Calculated properties

revPBE+D3 run on KSb [P21/c, No. 14] finished: formation energy = -0.40 eV/atom [experimental value: formation enthalpy = -83 kJ/mol (298 K, thermochemical tables)]
PBE+D3 run on skutterudite CoAs3 finished: formation energy = -0.33 eV/atom
revPBE+D3 run on ZnAl2O4 spinel [Fd-3m] finished: formation energy = -2.57 eV/atom [experimental value: formation enthalpy = -2067 kJ/mol (cubic)]
rev-vdW-DF2 run on Cs2TlAgBr6 [Fm-3m] finished: formation energy = -1.06 eV/atom
BLYP run on ZnAs [Pbca] finished: formation energy = -0.13 eV/atom
vdW-DF-cx run on AlB2-type HoB2 finished: formation energy = -0.69 eV/atom
DFT-LDA run on Cs3Sb2I9 [P-3m1] finished: formation energy = -0.90 eV/atom
optB88-vdW run on Pb2V2O5(SeO3)2 [P-1, No. 2] finished: formation energy = -1.74 eV/atom
revPBE+D3 run on KV2O4(IO3)3 [Ima2] finished: formation energy = -1.10 eV/atom
RPA run on PtCu3 [Pm-3m], on the r2SCAN structure finished: formation energy = -0.17 eV/atom [experimental value: formation enthalpy = -0.1119 eV/atom (powder, direct synthesis calorimetry)]
HSE06+D3 run on Na7Co2O6 [C2/c, No. 15] finished: formation energy = -1.46 eV/atom
MS2 run on anti-CdI2-type Ta2C finished: formation energy = -0.59 eV/atom [experimental value: formation enthalpy = -197.6 kJ/mol, or -0.6827 eV/atom (α, hexagonal, 298 K)]